DFT results

W$_2$MoGe$_2$Si$_4$ in Fmm2 was studied in LAK, where its DOS within ~0.4 eV of E$_F$ equals 0.108 states/eV per atom. Within PET-OMAD-S (machine-learned potential), titanium niobium germanide (TiNbGe$_2$) in Cmmm is found to have a lowest zone-center optical phonon frequency (negative if imaginary) of -26.92 cm^-1. Within PBE+D3(BJ), a sheet of tungsten molybdenum sulfide (WMo$_2$S$_6$) in Cm (layer number N = 1) is found to have a cleavage energy of 0.53 J/m². the Al-Cu compound AlCu in C2/m was studied in PBE+D3(BJ) (remark: doubtful), where its DOS within ~0.4 eV of E$_F$ equals 0.331 states/eV per atom. Within GGA-PBEsol, the (100) surface of α-TiO in C2/m (14.1 Å film) is found to have a DOS within ~0.2 eV of E$_F$ of 0.478 states/eV per atom. Within PBE0@PBE, the (10$\bar{1}$0) surface plane of wurtzite ZnS (6.7 Å thick) is found to have a calculated electronic band gap of 4.21 eV. In experiments on bulk ZnS (2H, P63mc), the band gap is 3.91 eV (2 K, gap at Gamma). Within r²SCAN, the (100) surface plane of Ni-Cu compound NiCu$_5$ in C2/m (8.2 Å thick) is found to have a calculated electronic band gap of 0.00 eV. Co substituting for Li in CsLiMoO4 in F-43m (1 in 4) was studied in HSE (remark: doubtful), where its calculated largest spacing between adjacent energy levels near the Fermi level equals 3.534 eV. In the lab, undoped CsLiMoO4 (F-43m) shows an optical gap of 4.2 eV (single crystal, optical absorption edge). Within GGA-PBE, titanium niobium germanide (TiNbGe$_4$) in F222 is found to have a ΔE$_f$ of -0.38 eV/atom. Within GGA-PBEsol, a Sc$_{\mathrm{Th}}$ (q = 0) center in thorium scandium arsenide (ThSc$_3$As$_4$) in Pm$\bar{3}$m (relative to the pure elements, supercell of 32 atoms) is found to have a defect formation energy of -0.90 eV. A C$_{\mathrm{N}}$ center (site 2 of 6) in gallium scandium aluminum nitride (Ga$_4$ScAlN$_6$) in Cm (substituted fraction x = 1/18) was studied in r²SCAN+D3(BJ), where its total magnetization of the cell equals 1 μ_B and its largest atomic spin magnetic moment equals 0.453 μ_B. A V$_{\mathrm{In}}$ (q = 0) center in indium gallium sulfide (InGaS$_3$) in R3c (relative to the pure elements, supercell of 30 atoms) was studied in MACE-MPA-0 (machine-learned potential), where its defect formation energy equals 3.72 eV.